{"compound": "tetragonal AlAgZr", "space_group": "I4mm, #107", "method": "r²SCAN", "E_f [eV/atom]": -0.29}
{"compound": "rhombohedral Cu4CaP2", "space_group": "R-3m, #166", "method": "GGA-PBEsol", "E_f [eV/atom]": -0.45}
{"compound": "perovskite RuYO3", "method": "HSE06", "E_f [eV/atom]": -2.36}
{"compound": "monoclinic CaNb2O6 (calcium metaniobate)", "space_group": "C2/m, #12", "method": "MACE-MPA-0 (machine-learned potential)", "E_f [eV/atom]": -2.95, "experiment": "CaNb2O6 (Pbcn): formation enthalpy -2664 kJ/mol (powder, 298.15 K)"}